Calculated properties

Ca$_{3}$PdAs$_{4}$ [No. 71] by DFT (r2SCAN) (remark: doubtful) -> D(E) averaged from about 0.2 eV below to about 0.2 eV above E$_{F}$ 0.266 states/eV per atom
beta-FeB by DFT (PBEsol) -> D(E) averaged from about 0.2 eV below to about 0.2 eV above E$_{F}$ 0.787 states/eV per atom, spin polarization near the Fermi level -77.39 %, highest spin magnetic moment among all atomic sites 1.160 Bohr magnetons; vs observed: ordered moment = 1.1 μB (for Fe, 4 K, magnetisation)
BaZn$_{2}$Si [No. 166] by r²SCAN+rVV10 -> D(E) averaged from about 0.2 eV below to about 0.2 eV above E$_{F}$ 0.563 states/eV per atom, mean carrier speed at the Fermi energy 5.260 10⁵ m/s
Lu$_{3}$RhNi$_{2}$ [No. 123], with the lattice vectors of Sc$_{3}$RhNi$_{2}$ by r²SCAN+rVV10 -> D(E) averaged from about 0.2 eV below to about 0.2 eV above E$_{F}$ 0.507 states/eV per atom
LaZr3 [Pmm2] by hybrid DFT (HSE06) -> D(E) averaged from about 0.2 eV below to about 0.2 eV above E$_{F}$ 0.924 states/eV per atom, mean carrier speed at the Fermi energy 2.940 10⁵ m/s
TaTi$_{3}$Mo$_{4}$ [No. 47] by DFT (r2SCAN) -> D(E) averaged from about 0.2 eV below to about 0.2 eV above E$_{F}$ 1.466 states/eV per atom
MgLaAlPb$_{2}$ [No. 156] by LDA (VWN) -> D(E) averaged from about 0.2 eV below to about 0.2 eV above E$_{F}$ 0.178 states/eV per atom
Hf$_{2}$TiSSe$_{5}$ [No. 156] by rVV10 -> D(E) averaged from about 0.2 eV below to about 0.2 eV above E$_{F}$ 0.132 states/eV per atom, G$_{VRH}$ 23.21 GPa, aggregate Young's modulus Y (VRH) 57.52 GPa, elastic constant C$_{11}$ 112.9 GPa, elastic constant C$_{12}$ 24.96 GPa, elastic constant C$_{13}$ 12.55 GPa
Hf$_{2}$S [No. 194], biaxial ε$_{∥}$ = -1.5%, (0001) plane by rSCAN (remark: doubtful) -> D(E) averaged from about 0.2 eV below to about 0.2 eV above E$_{F}$ 0.469 states/eV per atom
BaSrMg$_{4}$ [No. 216] by DFT-LDA -> D(E) averaged from about 0.2 eV below to about 0.2 eV above E$_{F}$ 0.883 states/eV per atom
SrMgCuZn [No. 160] by BEEF-vdW -> D(E) averaged from about 0.2 eV below to about 0.2 eV above E$_{F}$ 0.590 states/eV per atom, mean carrier speed at the Fermi energy 5.966 10⁵ m/s
SnGe5Si2 [P3m1] by SCAN -> D(E) averaged from about 0.2 eV below to about 0.2 eV above E$_{F}$ 0.053 states/eV per atom
Pt$_{6}$ZnSb [No. 225] by rev-vdW-DF2 -> D(E) averaged from about 0.2 eV below to about 0.2 eV above E$_{F}$ 0.629 states/eV per atom
Ge$_{5}$Sn [No. 44] by DFT (r2SCAN) -> D(E) averaged from about 0.2 eV below to about 0.2 eV above E$_{F}$ 0.009 states/eV per atom
Ti$_{3}$Ru$_{2}$CoAl$_{3}$ [No. 189] by DFT (PBEsol) -> D(E) averaged from about 0.2 eV below to about 0.2 eV above E$_{F}$ 0.712 states/eV per atom, G$_{VRH}$ 62.19 GPa, aggregate Young's modulus Y (VRH) 166.6 GPa, elastic constant C$_{11}$ 262.7 GPa, elastic constant C$_{12}$ 148.1 GPa, elastic constant C$_{13}$ 127.4 GPa
TaWGeSi$_{3}$ [No. 99] by DFT (r2SCAN) -> D(E) averaged from about 0.2 eV below to about 0.2 eV above E$_{F}$ 0.210 states/eV per atom, Drude plasma energy ħω_p averaged over directions 3.958 eV, intraband plasma energy for polarisation parallel to the basal plane 4.563 eV, c-axis Drude plasma frequency 2.312 eV, ρ$_{0λ}$ averaged over transport directions 22.05 10⁻¹⁶ Ω m², basal-plane resistivity scaling figure of merit (ρ$_{0λ}$) 16.77 10⁻¹⁶ Ω m²
ScTaP2 [P4/mmm], on the lattice of ScZrP2 by DFT (r2SCAN) -> D(E) averaged from about 0.2 eV below to about 0.2 eV above E$_{F}$ 0.547 states/eV per atom, mean carrier speed at the Fermi energy 6.428 10⁵ m/s, Drude plasma energy ħω_p averaged over directions 5.985 eV, intraband plasma energy for polarisation parallel to the basal plane 5.830 eV, c-axis Drude plasma frequency 6.283 eV, ρ$_{0λ}$ averaged over transport directions 9.646 10⁻¹⁶ Ω m²
L10 AuCu [P4/mmm], +2% uniaxial strain along [100], other dimensions held by DFT-LDA -> D(E) averaged from about 0.2 eV below to about 0.2 eV above E$_{F}$ 0.262 states/eV per atom, mean carrier speed at the Fermi energy 11.20 10⁵ m/s
Nb$_{2}$HfC$_{3}$ [No. 71] by r²SCAN+SOC -> D(E) averaged from about 0.2 eV below to about 0.2 eV above E$_{F}$ 0.292 states/eV per atom
CoNiGeSi$_{3}$ [No. 160], under uniaxial strain of +1.6% in the [0001] direction, other dimensions fixed by revTPSS -> D(E) averaged from about 0.2 eV below to about 0.2 eV above E$_{F}$ 0.202 states/eV per atom
B2 Cu1 Ti2 [P4/mbm] by DFT (PBEsol) -> D(E) averaged from about 0.2 eV below to about 0.2 eV above E$_{F}$ 0.555 states/eV per atom, G$_{VRH}$ 124.8 GPa, aggregate Young's modulus Y (VRH) 311.9 GPa, elastic constant C$_{11}$ 300.2 GPa, elastic constant C$_{12}$ 131.1 GPa, elastic constant C$_{13}$ 180.3 GPa
Ti$_{2}$W [No. 12] by hybrid DFT (HSE06) -> D(E) averaged from about 0.2 eV below to about 0.2 eV above E$_{F}$ 1.009 states/eV per atom
RhZn2Ga [P4/mmm], on the lattice of RhCu2Ga by AM05 -> D(E) averaged from about 0.2 eV below to about 0.2 eV above E$_{F}$ 0.353 states/eV per atom, mean carrier speed at the Fermi energy 8.148 10⁵ m/s
Cr$_{3}$MnAl$_{2}$ [No. 99] by DFT (PBEsol) -> D(E) averaged from about 0.2 eV below to about 0.2 eV above E$_{F}$ 0.696 states/eV per atom